Calculated properties

| Formula | Space group | System | Theory | Average volume per atom [Å³ per atom] | experiment |
|---|---|---|---|---|---|
| CuPtIrRu | P3m1, #156 | - | PBEsol | 13.7 | - |
| Cs2ZrCl6 | Fm-3m | - | PBEsol | 30.6 | volume 31.31 Å³/atom (diffraction) |
| elemental lead (Pb) | Fm-3m, #225 | - | LDA | 28.8 | volume 30.33 Å³/atom (diffraction) |
| MoTa | P4/mmm, #123 | 3 + 3 superlattice | PBEsol | 16.4 | - |
| fluorite-type In2Pt | - | - | LAK | 23.2 | volume 21.48 Å³/atom (diffraction) |
| NiCuWTi | F-43m, #216 | - | PBEsol | 13.4 | - |
| CuAu-ordered Ga0.5Al0.5As | P-4m2, #115 | - | SevenNet-l3i5 (machine-learned potential) | 23.8 | - |
| aluminium antimonide (AlSb) | - | -3% uniaxial strain along [110] | revPBE+D3 | 29.2 | unstrained AlSb (F-43m): volume 28.86 Å³/atom (diffraction) |